Crystal; Space group; System; Functional; Remark; Cell volume per atom [Å3/atom]; experiment
tetragonal potassium pentachlorooxomolybdate(V); #107; -; DFT (r2SCAN); -; 26; K2MoOCl5 (Pnma): volume = 25.21 Å³/atom (diffraction)
trigonal InAl5As3P3; #156; -; DFT (LDA); -; 22; -
CsCl-type AgCd; -; +1.5% biaxial strain in the (001) plane; WC; -; 18; unstrained AgCd (Pm-3m): volume = 18.46 Å³/atom (diffraction)
tetragonal ReRu2Sb; #139; -; hybrid DFT (HSE06); -; 15; -
orthorhombic SrMgO2; #63; -; rigid-ion Morse (force field); -; 14; -
monoclinic Au3PSSe3; #8; -; hybrid DFT (HSE06); doubtful: it relaxed to a cell whose proportions differ from the given one's by over 8%; 24; -
tetragonal CaMg2AgSi; #107; -; optPBE-vdW; -; 22; -
monoclinic SnGe; #12; -0.8% biaxial strain in the (001) plane; PET-MAD-S 1.6 (machine-learned potential); -; 29; -
triclinic IAtCl2; #2; -; r2SCAN+D4; -; 36; -
Nb2WVO8; Cmmm; -; DFT (r2SCAN); not the ground state; 11; -
orthorhombic Nb2PdPtGe2; #26; -; SG4; -; 16; -
orthorhombic lead sulphide; #63; at 4 GPa; DFT (LDA); -; 23; PbS (Fm-3m) at ambient pressure: volume = 26.15 Å³/atom (diffraction)